First-principles data

DFT (PBEsol) run on filled beta-cristobalite-type CsTaN2 finished: lowest zone-centre optic mode frequency (negative when imaginary) = -111.3 cm^-1, direction-averaged optical dielectric constant = 6.450, orientationally averaged refractive index in the long-wavelength limit = 2.540, n_e − n_o = 0.000
vdW-DF-cx run on Sc-Hf-Pd compound Sc2HfPd in #123 finished: average volume per atom = 20 Å³ per atom
DFT (r2SCAN) run on barium manganese iron oxide (Ba3Mn2FeO9) in #156, under biaxial strain of +1.5% in the (0001) plane finished: cell length a = 5.647 Å, c = 6.814 Å, crystallographic density D_x = 6.369 g/cm3, average nearest-neighbour interatomic distance = 2.050 Å, shortest bond length from Fe to its first coordination sphere = 1.897 Å, distance from Fe to its farthest first-shell neighbor = 2.177 Å
DFT-LDA run on Hf3PtSe7Te in #156 (remark: doubtful: it includes the strain energy of another functional's geometry) finished: heat of formation = -1.1 eV per atom
DFT (r2SCAN) run on Ga2Al2NP3 in #156, +3% [0001] uniaxial strain, lateral dimensions fixed finished: calculated band gap = 0.3 eV
hybrid DFT (HSE06) run on Ga4N2PSb in #38 finished: D(E) averaged from about 0.2 eV below to about 0.2 eV above E_F = 0.095 states/eV per atom
DFT-LDA run on Pu-Pt-Pb compound Pu2Pt2Pb in #127 finished: calculated band gap = 0.0 eV
DFT (r2SCAN) run on Sr-Eu-Mg compound SrEu4Mg in #123, lattice fixed to that of SrCa4Mg finished: Voigt–Reuss–Hill shear modulus = 9.04 GPa, Hill-averaged Young's modulus = 22.79 GPa, single-crystal elastic constant C11 = 28.57 GPa, single-crystal elastic constant C12 = 4.09 GPa, single-crystal elastic constant C13 = 13.85 GPa, single-crystal elastic constant C33 = 22.90 GPa
optB86b-vdW run on Mg-Ir-Li compound MgIrLi2 in #139 finished: average volume per atom = 15 Å³ per atom
r2SCAN+SOC run on GeI3F in #62, at a pressure of 4.5 GPa finished: calculated band gap = 1.8 eV
rMS-RPBEl run on titanium boride (TiB3) in #166 finished: D(E) averaged from about 0.2 eV below to about 0.2 eV above E_F = 0.281 states/eV per atom
CHGNet 0.3.0 (machine-learned potential) run on CeRh3B in Pm-3m finished: longitudinal sound velocity v_l (polycrystalline) = 4.863 km/s, transverse acoustic velocity v_T in polycrystalline form = 1.531 km/s, elastic Debye temperature θ_D = 209.2 K
MACE-MPA-0 (machine-learned potential) run on Mn-Fe-Pt-Ni compound MnFe5PtNi in #38 finished: lowest zone-centre optic mode frequency (negative when imaginary) = 103.8 cm^-1
MACE-MPA-0 (machine-learned potential) run on hafnium zirconium vanadium telluride (HfZrVTe6) in #146 (remark: doubtful: it includes the strain energy of another functional's geometry) finished: heat of formation = -0.7 eV per atom
MACE-MPA-0+D3(BJ) (machine-learned potential) run on magnesium aluminum tin oxide (MgAl2SnO6) in #164 finished: average volume per atom = 11 Å³ per atom
hybrid DFT (HSE06) run on Ca3MgC4N8 in #166 finished: bulk elastic modulus = 78 GPa
DFT (r2SCAN) run on zinc oxide (ZnO) in #156, uniaxial strain ∥ [11-20]: +2.4% finished: average lateral strain = -0.934 %
SevenNet-l3i5 (machine-learned potential) run on Ba3La3InO9 in R3 finished: heat of formation = -2.8 eV per atom
HSE06@PBE run on Cd4HfSiO8 in #10 finished: calculated smallest direct gap = 2.767 eV
B3PW91 run on delafossite CuInO2 in R-3m, +2.25% shear strain between [0001] and [11-20] finished: calculated smallest direct gap = 2.904 eV
DFT (PBEsol) run on Co-Ni-In compound Co4Ni5In in #123 finished: lowest zone-centre optic mode frequency (negative when imaginary) = 66.14 cm^-1
DFT (r2SCAN) run on strontium tungsten oxide (Sr2W3O8) in #12 finished: average volume per atom = 13 Å³ per atom
DFT (PBEsol) run on B2 CuTi in #221 finished: crystallographic density D_x = 6.576 g/cm3, average nearest-neighbour interatomic distance = 2.634 Å, cell length a = 3.041 Å, avg. NN distance at the Ti site (8 neighbors) = 2.634 Å [observed: CuTi (amorphous): density 6.25 g/cm³]
DFT (PBEsol) run on V4Ru3Co in P4/mmm finished: cell length a = 2.979 Å, c = 11.45 Å, crystallographic density D_x = 9.248 g/cm3, average nearest-neighbour interatomic distance = 2.534 Å
hybrid DFT (HSE06) run on Cd3Zn5S6Te2 in #156, under biaxial strain of +1.6% in the (0001) plane finished: cell length a = 4.153 Å, c = 26.47 Å, crystallographic density D_x = 4.669 g/cm3, average nearest-neighbour interatomic distance = 2.443 Å, shortest bond length from Te to its first coordination sphere = 2.602 Å, distance from Te to its farthest first-shell neighbor = 2.823 Å
DFT-LDA run on Ga3Al2N4Sb in Cm finished: D(E) averaged from about 0.2 eV below to about 0.2 eV above E_F = 0.157 states/eV per atom
vdW-DF2 run on orthorhombic PdSn, uniaxial strain ∥ [100]: +0.75% finished: D(E) averaged from about 0.2 eV below to about 0.2 eV above E_F = 0.256 states/eV per atom
DFT (PBEsol) run on InF3 in R-3c, -1.5% biaxial strain in the (0001) plane (remark: doubtful) finished: cell length a = 5.265 Å, c = 14.71 Å [observed: unstrained InF3 (R-3c): a = 5.41, c = 14.377 Å (diffraction)]
HSEsol run on Ru-Co compound Ru3Co2 in #139, uniaxial strain ∥ [001]: +2.4% finished: calculated band gap = 0.0 eV
DFT (r2SCAN) run on Nb4MoSi3C8 in #156 finished: average volume per atom = 13 Å³ per atom
Stillinger-Weber (force field) run on Zn4SSeTe2 in P-4m2 (remark: without LO-TO splitting) finished: highest-frequency Γ mode without LO–TO splitting = 418 cm^-1
DFT (r2SCAN) run on Cr-Co-Pt compound CrCoPt6 in #99, under biaxial strain of -1% in the (001) plane finished: net spin moment = 0.0 Bohr magnetons per atom